DFT results

Task: estimate the GAM result for CuCd2AlTe4 in #121.
Answer: C13 26.14 GPa, C33 47.95 GPa, C44 21.76 GPa, Voigt-Reuss-Hill Poisson ratio ν_VRH 0.290, v_L (polycrystal) 3.274 km/s and transverse sound velocity v_t of the polycrystalline aggregate 1.782 km/s

Q: What does r2SCAN give for Al4SnSb2Se in #121?
A: The C13 is 39.06 GPa, the C33 is 82.04 GPa, the C44 is 38.66 GPa, the Voigt-Reuss-Hill Poisson ratio ν_VRH is 0.261, the v_L (polycrystal) is 4.837 km/s and the transverse sound velocity v_t of the polycrystalline aggregate is 2.751 km/s.

Task: estimate the r2SCAN result for gamma-MoC in #187.
Answer: C13 165.7 GPa, C33 889.3 GPa, C44 262.0 GPa, Voigt-Reuss-Hill Poisson ratio ν_VRH 0.220, v_L (polycrystal) 8.973 km/s and transverse sound velocity v_t of the polycrystalline aggregate 5.374 km/s
Measurements on MoC (hexagonal) find a Poisson's ratio of 0.204.

Task: estimate the r2SCAN result for LiZn2AlSe4 in I-4.
Answer: C13 42.67 GPa, C33 76.12 GPa, C44 33.35 GPa, Voigt-Reuss-Hill Poisson ratio ν_VRH 0.297, v_L (polycrystal) 4.465 km/s and transverse sound velocity v_t of the polycrystalline aggregate 2.401 km/s

Q: What does HSE06 give for NbAu2Co in #123 (remark: doubtful: the cell isn't fully relaxed)?
A: The C13 is 132.2 GPa, the C33 is 198.8 GPa, the C44 is 69.05 GPa, the maximum local spin moment is 2.477 μ_B and the Voigt-Reuss-Hill Poisson ratio ν_VRH is 0.349.

Task: estimate the LDA result for Rb2MgCl2Br2 in #139.
Answer: C13 12.87 GPa, C33 49.32 GPa, C44 3.34 GPa, Voigt-Reuss-Hill Poisson ratio ν_VRH 0.338, v_L (polycrystal) 3.370 km/s and transverse sound velocity v_t of the polycrystalline aggregate 1.668 km/s

Task: estimate the PBEsol result for BeHgSnSe4 in #82.
Answer: C13 33.34 GPa, C33 55.62 GPa, C44 28.73 GPa, Voigt-Reuss-Hill Poisson ratio ν_VRH 0.287, v_L (polycrystal) 3.244 km/s and transverse sound velocity v_t of the polycrystalline aggregate 1.773 km/s

Q: What does r2SCAN give for CaCuAs in #187?
A: The C13 is 24.45 GPa, the C33 is 111.4 GPa, the C44 is 30.05 GPa, the Voigt-Reuss-Hill Poisson ratio ν_VRH is 0.244, the v_L (polycrystal) is 5.127 km/s and the transverse sound velocity v_t of the polycrystalline aggregate is 2.984 km/s.

Q: What does HSE06 give for MoPt3 in #166?
A: The C13 is 162.4 GPa, the C33 is 464.6 GPa, the C44 is 69.17 GPa, the Voigt-Reuss-Hill Poisson ratio ν_VRH is 0.373, the v_L (polycrystal) is 4.519 km/s and the transverse sound velocity v_t of the polycrystalline aggregate is 2.035 km/s.

Q: What does r2SCAN give for RbLiHgSe2 in #119?
A: The C13 is 13.42 GPa, the C33 is 38.39 GPa, the C44 is 8.52 GPa, the Voigt-Reuss-Hill Poisson ratio ν_VRH is 0.281, the v_L (polycrystal) is 2.738 km/s and the transverse sound velocity v_t of the polycrystalline aggregate is 1.512 km/s.

Task: estimate the PBEsol result for UCu2Si2 in I4/mmm.
Answer: C13 114.5 GPa, C33 216.3 GPa, C44 89.53 GPa, maximum local spin moment 1.900 μ_B, Voigt-Reuss-Hill Poisson ratio ν_VRH 0.271 and v_L (polycrystal) 5.190 km/s
In experiments on it, the ordered moment is 2 μB (for U, neutron powder diffraction).

Task: estimate the PBEsol result for Ba2CaTe3 in P-3m1.
Answer: C13 26.23 GPa, C33 53.02 GPa, C44 27.98 GPa, Voigt-Reuss-Hill Poisson ratio ν_VRH 0.265, v_L (polycrystal) 3.448 km/s and transverse sound velocity v_t of the polycrystalline aggregate 1.950 km/s

Q: What does PBEsol give for Fe2GaC in P63/mmc (remark: not the ground state)?
A: The C13 is 163.6 GPa, the C33 is 296.9 GPa, the C44 is 72.90 GPa, the maximum local spin moment is 0.783 μ_B, the Voigt-Reuss-Hill Poisson ratio ν_VRH is 0.353 and the v_L (polycrystal) is 6.126 km/s.

Q: What does optPBE-vdW give for ZnAl2SnN4 in #121?
A: The C13 is 125.9 GPa, the C33 is 233.5 GPa, the C44 is 125.7 GPa, the Voigt-Reuss-Hill Poisson ratio ν_VRH is 0.266, the v_L (polycrystal) is 7.474 km/s and the transverse sound velocity v_t of the polycrystalline aggregate is 4.218 km/s.

Q: What does PBEsol give for AgScSiSe4 in #82?
A: The C13 is 25.46 GPa, the C33 is 36.69 GPa, the C44 is 8.59 GPa, the Voigt-Reuss-Hill Poisson ratio ν_VRH is 0.371, the v_L (polycrystal) is 3.093 km/s and the transverse sound velocity v_t of the polycrystalline aggregate is 1.402 km/s.

Task: estimate the r2SCAN result for Cd3ZnSeTe3 in #156.
Answer: C13 29.50 GPa, C33 82.07 GPa, C44 13.45 GPa, Voigt-Reuss-Hill Poisson ratio ν_VRH 0.339, v_L (polycrystal) 3.423 km/s and transverse sound velocity v_t of the polycrystalline aggregate 1.688 km/s

Q: What does r2SCAN give for Cs2YScSe4 in #164?
A: The C13 is 22.61 GPa, the C33 is 81.07 GPa, the C44 is 23.59 GPa, the Voigt-Reuss-Hill Poisson ratio ν_VRH is 0.251, the v_L (polycrystal) is 3.869 km/s and the transverse sound velocity v_t of the polycrystalline aggregate is 2.231 km/s.

Q: What does r2SCAN give for hexagonal close-packed Al?
A: The C13 is 60.15 GPa, the C33 is 142.3 GPa, the C44 is 20.32 GPa, the Voigt-Reuss-Hill Poisson ratio ν_VRH is 0.348, the v_L (polycrystal) is 6.805 km/s and the transverse sound velocity v_t of the polycrystalline aggregate is 3.283 km/s.
Experiment gives Al (Fm-3m) a longitudinal speed of sound of 6.26 km/s (polycrystal, 293 K) and a transverse speed of sound of 3.04 km/s (approximate). Experiment gives Al (fcc, Fm-3m) a Poisson's ratio of 0.33.

Task: estimate the r2SCAN result for Ga5AsSb4 in #82.
Answer: C13 39.59 GPa, C33 91.59 GPa, C44 45.94 GPa, Voigt-Reuss-Hill Poisson ratio ν_VRH 0.236, H_V (empirical estimate) 5.546 GPa and v_L (polycrystal) 4.398 km/s

Q: What does PBEsol give for Sr3Sc2O6 in #139?
A: The C13 is 65.06 GPa, the C33 is 184.4 GPa, the C44 is 47.87 GPa, the Voigt-Reuss-Hill Poisson ratio ν_VRH is 0.298, the v_L (polycrystal) is 6.307 km/s and the transverse sound velocity v_t of the polycrystalline aggregate is 3.386 km/s.

Task: estimate the HSE06 result for Pt3In in #139.
Answer: C13 203.4 GPa, C33 247.7 GPa, C44 74.92 GPa, Voigt-Reuss-Hill Poisson ratio ν_VRH 0.394, v_L (polycrystal) 3.925 km/s and transverse sound velocity v_t of the polycrystalline aggregate 1.644 km/s

Task: estimate the PBEsol result for WRu2Zn in #123.
Answer: C13 196.8 GPa, C33 341.7 GPa, C44 120.5 GPa, Voigt-Reuss-Hill Poisson ratio ν_VRH 0.337, v_L (polycrystal) 5.319 km/s and transverse sound velocity v_t of the polycrystalline aggregate 2.638 km/s

Task: estimate the PBEsol result for InGaAl5N7 in #160.
Answer: C13 85.50 GPa, C33 407.4 GPa, C44 81.99 GPa, Voigt-Reuss-Hill Poisson ratio ν_VRH 0.272, H_V (empirical estimate) 15.08 GPa and v_L (polycrystal) 8.525 km/s

Task: estimate the r2SCAN result for HfIr2Cu in #123.
Answer: C13 203.0 GPa, C33 346.2 GPa, C44 131.7 GPa, Voigt-Reuss-Hill Poisson ratio ν_VRH 0.306, v_L (polycrystal) 4.750 km/s and transverse sound velocity v_t of the polycrystalline aggregate 2.512 km/s

Task: estimate the r2SCAN result for Ni8Li in #139.
Answer: C13 137.9 GPa, C33 249.1 GPa, C44 129.2 GPa, maximum local spin moment 0.742 μ_B, Voigt-Reuss-Hill Poisson ratio ν_VRH 0.280 and v_L (polycrystal) 5.944 km/s

Task: estimate the r2SCAN result for Sc4TaTiCo6 in #139 (remark: doubtful).
Answer: C13 71.09 GPa, C33 230.8 GPa, C44 72.82 GPa, maximum local spin moment 1.248 μ_B, Voigt-Reuss-Hill Poisson ratio ν_VRH 0.249 and v_L (polycrystal) 5.709 km/s

Task: estimate the PBEsol result for CsRb2Au3Sb2 in #166.
Answer: C13 14.71 GPa, C33 40.68 GPa, C44 11.25 GPa, 50th-percentile optical transition energy 2.759 eV, Voigt-Reuss-Hill Poisson ratio ν_VRH 0.295 and v_L (polycrystal) 2.118 km/s

Q: What does HSE06 give for HfTiNbGe in #99?
A: The C13 is 97.93 GPa, the C33 is 218.4 GPa, the C44 is 73.74 GPa, the Voigt-Reuss-Hill Poisson ratio ν_VRH is 0.341, the v_L (polycrystal) is 4.736 km/s and the transverse sound velocity v_t of the polycrystalline aggregate is 2.325 km/s.

Q: What does PBEsol give for Pt4CoAl5 in #123 (on the lattice of Rh4CoAl5)?
A: The C13 is 267.2 GPa, the C33 is 298.4 GPa, the C44 is 131.0 GPa, the maximum local spin moment is 0.604 μ_B and the Voigt-Reuss-Hill Poisson ratio ν_VRH is 0.406.

Q: What does PBEsol give for Sc2FeZn4Ge2 in #139 (on the lattice of Sc2FeAl4Ge2)?
A: The C13 is 73.71 GPa, the C33 is 145.7 GPa, the C44 is 41.76 GPa, the maximum local spin moment is 2.146 μ_B, the Voigt-Reuss-Hill Poisson ratio ν_VRH is 0.296 and the v_L (polycrystal) is 4.867 km/s.

Task: estimate the HSE06 result for La2S2HF in #187.
Answer: C13 45.53 GPa, C33 124.1 GPa, C44 50.62 GPa, Voigt-Reuss-Hill Poisson ratio ν_VRH 0.257, v_L (polycrystal) 5.411 km/s and transverse sound velocity v_t of the polycrystalline aggregate 3.095 km/s

Task: estimate the r2SCAN result for MnPd3Ni4 in #139.
Answer: C13 150.8 GPa, C33 235.9 GPa, C44 113.3 GPa, maximum local spin moment 3.924 μ_B, atomic orbital magnetic moment (most magnetic element) 0.009 μ_B and Voigt-Reuss-Hill Poisson ratio ν_VRH 0.307